## scheelite-type KTcO4 (space group I41/a)
GGA-PBEsol results
volume per atom: 16.8 A^3/atom
lab value: volume = 16.99 Å³/atom (diffraction)

## 1T-VS2, (10-10) biaxial strain, ε = -1.5%
r²SCAN results
density of states within about 0.2 eV of the Fermi energy: 0.708 states/eV per atom
Fermi velocity averaged over the Fermi surface: 3.230 10⁵ m/s

## Pb3SnHg2Te6 (space group Cmmm)
GGA-PBEsol results
volume per atom: 30.8 A^3/atom

## WCu7 (space group Fm-3m), at the lattice parameters of WRh7
LDA results
DOS spin polarization near EF: -14.64 %

## SrNi4O8 (space group R-3m)
GGA-PBEsol results
density of states within about 0.4 eV of the Fermi energy: 0.658 states/eV per atom
DOS spin polarization near EF: 45.25 %
highest spin magnetic moment among all atomic sites: 0.922 μ_B

## Mg2Mo3O8 (space group C2/m)
r²SCAN results
shear modulus (VRH average): 53.97 GPa
isotropic Young's modulus in the Voigt–Reuss–Hill (VRH) scheme: 146.4 GPa
Poisson's ratio (Hill): 0.356
polycrystalline longitudinal sound velocity: 6.665 km s⁻¹
S-wave velocity of the polycrystalline material: 3.151 km s⁻¹
Debye temperature (elastic): 475.9 K

## V2FeIr3 (space group Cmmm)
AM05 results
remark: doubtful
density of states within about 0.2 eV of the Fermi energy: 0.775 states/eV per atom
DOS spin polarization near EF: -25.57 %
highest spin magnetic moment among all atomic sites: 1.879 μ_B

## ordered PbS0.125Se0.875 (space group P-6m2)
LDA results
remark: doubtful: it includes the strain energy of another functional's geometry
heat of formation: -0.39 eV atom⁻¹

## C7H11NO5 (space group P-1), uniaxial [010] strain of -2%
rVV10 results
remark: doubtful
direction-averaged hole mass mh (harmonic mean): 5.801 m₀

## Ta3B4 (space group Immm), +2.4% biaxial strain in the (001) plane, other dimensions held
r²SCAN results
mean distance to the closest neighbouring atom: 2.090 Å
minimum first-shell coordination distance d_min of Ta: 2.387 Å
longest Ta–neighbour distance in the first coordination sphere: 2.541 Å

## HfNi3Si4 (space group Pm)
r²SCAN results
heat of formation: -0.42 eV atom⁻¹

## TiMnTe4 (space group C2/m), (100) biaxial strain, ε = +1.6%
HSE results
density of states within about 0.2 eV of the Fermi energy: 0.306 states/eV per atom
DOS spin polarization near EF: 51.86 %
highest spin magnetic moment among all atomic sites: 4.029 μ_B